First-principles data

SCC-DFTB (tight binding) run on fcc Ag (111) surface, 21.1 Å thick film finished: calculated band gap = 0.0 eV [experiment: bulk Ag (Fm-3m): band gap 0 eV (a metal, no gap)]
HSE06@PBE run on 4H-CdI2 (P63mc), sheet, 3 layers finished: calculated band gap = 3.1 eV [experiment: CdI2 (P63mc): band gap 3.2 eV (an indirect gap, at an unstated temperature, by optical absorption, on a single crystal)]
HSEsol run on Sn2GeSeTe2 (P3m1, trigonal) finished: calculated band gap = 0.5 eV
LDA run on Sc2S2Se (100) surface (I-4m2, tetragonal), 5.7 Å thick film (remark: doubtful: the gap is so narrow that the bands may be crossed or inverted) finished: calculated band gap = 0.0 eV